Benchmark for C4H4Li2O6 (C2)

Volume: calculated: r²SCAN+rVV10 8.96 Å³/atom | lab: 9.17 Å³/atom (120 K, diffraction)